With MACE-MPA-0 (machine-learned potential), we obtain for Y$_2$CuZnP$_2$O$_2$ (P$\bar{4}$m2, No. 115) an atomic volume of 15.7 A^3/atom.
With r2SCAN+D3(BJ), we obtain for Ga4Te3Se (Pm) an atomic volume of 28.9 A^3/atom.
With MACE-MPA-0 (machine-learned potential), we obtain for ZnCdSn2P3As (P1) (+1% biaxial strain in the (001) plane) an atomic volume of 25.6 A^3/atom.
Calculations on the Ir-Co-Ru compound Ir$_8$CoRu (P4/m, No. 83) with DFT (PBEsol) yield an atomic volume of 13.6 A^3/atom.
Calculations on SrPd$_2$GeP (I4mm, No. 107) with AM05 yield an atomic volume of 18.3 A^3/atom.
With DFT (PBEsol), we obtain for SrHfAs$_2$O$_8$ (P$\bar{3}$m1, No. 164) an atomic volume of 15.1 A^3/atom.
Calculations on cesium cadmium sulfide (Cs$_2$CdS$_2$) (Ibam, No. 72) with MS1 yield an atomic volume of 36.1 A^3/atom.
With DFT (LDA), we obtain for ordered Sb$_2$Se$_{0.5}$Te$_{2.5}$ (C2/m, No. 12) an atomic volume of 30.5 A^3/atom.
Calculations on TiVC (Cm) with DFT (r2SCAN) yield an atomic volume of 11.8 A^3/atom.
With hybrid DFT (HSE06), we obtain for yttrium gallium selenide (YGaSe$_2$) (R$\bar{3}$m, No. 166) an atomic volume of 26.6 A^3/atom.
Calculations on Al$_3$PAsSb (C222$_1$, No. 20) (at 1.5 GPa) with PET-OMat-S+D3(BJ) (machine-learned potential) yield an atomic volume of 23.2 A^3/atom.
With DFT (PBEsol), we obtain for In$_3$AlSb$_3$As (Cm, No. 8) an atomic volume of 31.4 A^3/atom.
Calculations on CaPtH4 (Immm) with DFT (LDA) yield an atomic volume of 9.9 A^3/atom.
Calculations on HfMoSn (I4/mmm) with PET-MAD-S 1.6 (machine-learned potential) yield an atomic volume of 20.0 A^3/atom.
In experiments on unstrained Ba2LaRuO6 (P-1), the volume is 15.59 Å³/atom (diffraction). Calculations on Ba2LaRuO6 (R-3) (-1% uniaxial strain along [0001]) with DFT (r2SCAN) (remark: not the ground state) yield an atomic volume of 15.6 A^3/atom.
Calculations on In$_4$GaAsP$_4$ (Imm2, No. 44) with PET-OMat-S (machine-learned potential) yield an atomic volume of 25.9 A^3/atom.